| crystal | space group | case | functional | remark | highest optical phonon frequency at Γ [cm-1] | experiment |
|---|---|---|---|---|---|---|
| zinc blende BP | F-43m, no. 216 | sheared by +3% between the [110] and [001] axes | GFN1-xTB (tight binding) | without LO-TO splitting | 798 | unstrained BP (zinc blende, F-43m): highest zone-centre phonon = 794 cm⁻¹ (300 K, Raman scattering) |
| orthorhombic Ag4Al | Immm, no. 71 | cell parameters taken from Mg4Al | DFT-r2SCAN | without LO-TO splitting | 76 | - |
| Ag2SnGeBr6 | R3 | -1.5% uniaxial strain along [0001] | DFT-PBEsol | without LO-TO splitting | 165 | - |
| orthorhombic Ca2ZnO3 | Immm, no. 71 | cell parameters taken from Sr2ZnO3 | DFT-PBEsol | without LO-TO splitting | 524 | - |
| orthorhombic Ba2Au4ZnGaIn2 | C222, no. 21 | - | MACE-MPA-0 (machine-learned potential) | without LO-TO splitting | 135 | - |
| rhombohedral Li3TaS3Te | R3m, no. 160 | - | DFT-PBEsol | without LO-TO splitting | 451 | - |
| trigonal ScAlPAs | P3m1, no. 156 | - | DFT-r2SCAN | without LO-TO splitting | 420 | - |
| CoSn2 | I4/mcm | -3% uniaxial strain along [110] | CHGNet 0.3.0 (machine-learned potential) | without LO-TO splitting | 134 | - |
| Y3IrAg2 | P-3m1 | - | PET-OMAD-S (machine-learned potential) | without LO-TO splitting | 172 | - |
| tetragonal Rh2ZnIn | P4/mmm, no. 123 | cell parameters taken from Rh2ZnAl | BEEF-vdW | without LO-TO splitting | 253 | - |
| W2Mo2S7Se | P3m1 | - | rVV10 | without LO-TO splitting | 442 | - |
| cubic V2WRu | Fm-3m, no. 225 | pressure: 3 GPa | DFT-HSE06 | without LO-TO splitting | 290 | - |
| tetragonal EuSb2O4I | P4/mmm, no. 123 | - | MACE-MPA-0 (machine-learned potential) | without LO-TO splitting | 470 | - |
| K2Li2ZrTe4 | C222 | - | PET-OMat-S+D3(BJ) (machine-learned potential) | without LO-TO splitting | 393 | - |
| orthorhombic ScZr4Zn | Cmmm, no. 65 | - | DFT-r2SCAN | without LO-TO splitting | 207 | - |
| NiAl | P63/mmc | - | PET-OMat-S (machine-learned potential) | without LO-TO splitting | 303 | - |
| chalcopyrite CdGeP2 | I-42d, no. 122 | - | DFT-r2SCAN | without LO-TO splitting | 382 | - |
| monoclinic Cd3TeS2 | C2, no. 5 | - | DFT-PBEsol | without LO-TO splitting | 300 | - |
| AgTeO | P1 | -2% biaxial strain in the (001) plane | DFT-r2SCAN | without LO-TO splitting | 666 | - |
| alpha′-Ag3In | - | sheared by +5.4% between the [110] and [001] axes | DFT-r2SCAN | without LO-TO splitting | 154 | - |
| tetragonal HfV2O4 | I41/amd, no. 141 | - | DFT-PBEsol | without LO-TO splitting | 671 | - |
| monoclinic HgZn2Se3 | C2, no. 5 | - | PET-OMat-S (machine-learned potential) | without LO-TO splitting | 222 | - |
| hexagonal MgLu2N | P63/mmc, no. 194 | - | DFT-PBEsol | without LO-TO splitting | 418 | - |
| rhombohedral ordered Mg0.5Zn0.5S0.5Se0.5 | R3m, no. 160 | ε_biax = -1.5% in the (10-10) plane | DFT-PBEsol | without LO-TO splitting | 388 | - |